Simulation summary

crystal; symmetry; case; method; remark; result; lab value
ordered WS₀.₇₅Se₁.₂₅; #156; (0001)-plane biaxial strain: +1%; PET-MAD-S 1.6+D3(BJ) (machine-learned potential); -; mean atomic volume 20.0 Å³/atom; -
lead selenide (PbSe); -; atomically thin sheet, biaxial in-plane strain ε = +2%; DFT-PBEsol; -; average electron effective mass 0.12 m₀; -
Ni; Fm-3m; -; optB88-vdW; -; net magnetic moment μ 0.60 μ_B/atom; saturation moment per atom 0.606 μB (at absolute zero)
ordered TlSn₀.₅Ge₀.₅Cl₃; #6; -; DFT (LDA); -; mean atomic volume 26.4 Å³/atom; -
CdI2-type titanium ditelluride; -; -; PBE+D3(BJ); -; mean atomic volume 25.0 Å³/atom; volume 26.76 Å³/atom (diffraction)
In2AlN3; Immm; -; DFT-r2SCAN; -; incompressibility 206 GPa; -
aluminum chloride (AlCl₃); #12; (001)-plane biaxial strain: -1.2%; PBE+D3; -; average electron effective mass 1.21 m₀; -
H2CoO2; P-3m1; -1% biaxial strain in the (0001) plane; DFT-r2SCAN; -; "spin polarization near EF -100 %; largest single-site spin moment (m_max) 2.704 μB"; -
L12 LuAl₃; #221; (001)-plane biaxial strain: -1%; WC; -; density of states within about 0.2 eV of the Fermi energy 0.326 states/eV per atom; -
Be₃ZnSSe₃; #160; -; PBEsol0; -; calculated minimum direct band gap 4.079 eV; -
Al2ScN3; P3m1; +3% uniaxial strain along [1-100]; vdW-DF2; -; orientationally averaged effective hole mass (harmonic average) 2.721 m₀; -
NaAsF₄; #166; -; PET-MAD-S 1.6+D3(BJ) (machine-learned potential); -; mean atomic volume 12.4 Å³/atom; -
hafnium oxide (HfO₂); -; atomically thin sheet; DFT-PBE; -; E_vac − E_VBM 7.88 eV; -
Pd₆GeSi₂; #174; -; DFT-PBEsol; -; density of states within about 0.2 eV of the Fermi energy 0.232 states/eV per atom; -
ordered Zr₀.₅Ti₀.₅S₁.₅Se₀.₅; #156; [112̄0] axis strained uniaxially by +2%; r2SCAN+D3(BJ); -; "E_strained − E_unstrained 3.153 meV per atom; uniaxial stress σ (positive in tension) 2.451 GPa"; -
PtCoSi; #216; -; MACE-MPA-0 (machine-learned potential); -; "polycrystalline P-wave velocity 4.891 km s⁻¹; polycrystalline shear wave velocity 2.405 km s⁻¹; ΘD (elastic) 334.0 K"; -
ordered Sn₀.₅GeSi₁.₅N₄; #6; (001) plane strained biaxially by +3.6%, remaining dimensions unchanged; DFT-PBE; -; calculated minimum direct band gap 2.146 eV; -
TaMoN₂; #123; constrained to the TaNbN₂ lattice; DFT-PBEsol; -; "density of states within about 0.2 eV of the Fermi energy 0.604 states/eV per atom; largest single-site spin moment (m_max) 0.000 μB"; -
Hf2CN; P4/mmm; at 8 GPa; DFT (LDA); -; calculated bandgap energy 0.00 eV; -
Ba2FeSnO6; Fm-3m; -; DFT-PBE; -; "largest single-site spin moment (m_max) 3.207 μB; energy relative to the P4/mmm phase 12.46 meV per atom"; -
ordered In₀.₅Sc₀.₅N; #156; -; DFT-PBE; -; "stiffness matrix element C33 165.3 GPa; stiffness matrix element C44 47.01 GPa"; -
InGa₂Al₃Sb₆; #6; -; HSE06@PBE; -; calculated bandgap energy 1.12 eV; -
ordered Ti₀.₅Zr₀.₅Ge₀.₅Si₁.₅; #21; -; DFT-PBE; doubtful: it includes the strain energy of another functional's geometry; ΔHf -0.50 eV per atom; -
NaSe2NbO7; Cmcm; -; PBE+D3(BJ); -; ΔHf -1.63 eV per atom; -